Simulation summary

With HSE06 hybrid DFT, we obtain for NaHSe (space group Ama2) a computed band gap of 3.32 eV.

With r2SCAN meta-GGA, we obtain for ScTi₂MnRu₄ (space group I4₁/amd) a computed band gap of 0.00 eV.

With r2SCAN+D4, we obtain for Si₂H₃F₅ (space group R3m) a computed band gap of 7.06 eV.

Calculations on AgBeSiP₅ (space group I4̄) with HSEsol yield a computed band gap of 0.68 eV.

Calculations on Tl2Pb2Si2O7 (space group P-3m1) with r2SCAN+rVV10 yield a computed band gap of 3.03 eV.

Calculations on LaPdIn₄ (space group Cmcm) with r2SCAN meta-GGA yield a computed band gap of 0.00 eV.

Calculations on CaFeN2 (space group Pna21) with r2SCAN meta-GGA yield a computed band gap of 0.00 eV.

Calculations on NaMgAlF6 (space group Pc) with r2SCAN meta-GGA yield a computed band gap of 8.35 eV.

With DD-r2SCANH with spin-orbit coupling, we obtain for Lu₂Ti₂O₅Se₂ (space group I4/mmm) a computed band gap of 1.27 eV.

With DD-r2SCANH with spin-orbit coupling, we obtain for NaCuTe (space group P4/nmm) a computed band gap of 1.82 eV.

With HSE06 hybrid DFT, we obtain for K₃AuPb₄ (space group Pmmn) a computed band gap of 0.44 eV.

With DFT (PBE), we obtain for Zr₃FeOs₅ (space group R3̄m) a computed band gap of 0.00 eV.

With HSE06 hybrid DFT, we obtain for KSiBO4 (space group P63) a computed band gap of 7.32 eV.

Calculations on Cr₂VO₅ (space group P1̄) with PBE+U yield a computed band gap of 0.89 eV.

With r2SCAN meta-GGA, we obtain for Gd4Sb3 (space group I-43d) a computed band gap of 0.00 eV. Experiment gives it a band gap of 0 eV (anti-Th3P4 type (anti D7_3), metallic, no gap).

Calculations on Er₂NiBi₂ (space group R3m) with r2SCAN meta-GGA (remark: 4f levels left out) yield a computed band gap of 0.00 eV.

Calculations on LiMoO2 (space group P-1) with HSEsol yield a computed band gap of 1.81 eV.

With r2SCAN meta-GGA, we obtain for KGaTe₂ (space group I4̄2d) a computed band gap of 1.82 eV.

With r2SCAN+rVV10, we obtain for Rb₂Mo₃AuAs₃ (space group P2₁/m) a computed band gap of 0.00 eV.

Calculations on BaEu2ZnO5 (space group Immm) with r2SCAN meta-GGA yield a computed band gap of 0.10 eV.

Calculations on HfS₃ (space group P2₁/m) with r2SCAN meta-GGA yield a computed band gap of 1.48 eV. In experiments on it, the band gap is 2.45 eV (monoclinic P2_1/m, single crystal, UV-VIS absorption).

Calculations on CuAlSnSe₄ (space group I4̄) with HSE06 hybrid DFT yield a computed band gap of 1.59 eV. In the lab, CuAlSnSe4 (tetragonal) shows a band gap of 1.9 eV.

Calculations on Au3In (space group Pmmn) with r2SCAN meta-GGA yield a computed band gap of 0.00 eV.

Calculations on YB₃C (space group P4/mbm) with r2SCAN meta-GGA yield a computed band gap of 0.00 eV.